In experiments on unstrained CuInSe2 (I-42d), the band gap is 1.04 eV (298 K). DFT (PBEsol) predicts that α-CuInSe₂ (+1.5% shear strain between [100] and [001]) has a computed energy gap of 0.0 eV.
HSE06@PBE gives Li₂TaNbO₆ [R3] a computed energy gap of 5.5 eV.
DFT (PBEsol) gives ordered MgS₀.₅Te₀.₅ [P3m1] a computed energy gap of 1.5 eV.
optB88-vdW gives RhAl₃ [Pm3̄m] a computed energy gap of 0.0 eV.
PBEsol0 predicts that Ga₃P₂As [Imm2] has a computed energy gap of 2.7 eV.
As measured, unstrained InGaS3 (P61) has a band gap of 2.73 eV (imaging spectroscopic ellipsometry). DFT (PBEsol) predicts that InGaS3 [R32] (+1.6% biaxial strain in the (0001) plane, other dimensions held) has a computed energy gap of 0.2 eV.
Measurements on MgZnO2 (alloy, P63mc) find a band gap of 4.5 eV (film). HSE06@PBE predicts that MgZnO2 [P-3m1] (+2.4% uniaxial strain along [11-20]) has a computed energy gap of 3.7 eV.
revTPSS predicts that ScInAl₂N₄ [I4̄] (-3% biaxial strain in the (001) plane, other dimensions held) has a computed energy gap of 2.8 eV.